DFT results

Formula, Symmetry, Method, Volume per atom [Å³/atom], experiment
θ-TaN, P-6m2, DFT (r2SCAN), 11, volume = 10.78 Å³/atom (diffraction)
boron monophosphide (BP), Fmm2, PBE+D3(BJ), 16, BP (F-43m): volume = 11.68 Å³/atom (diffraction)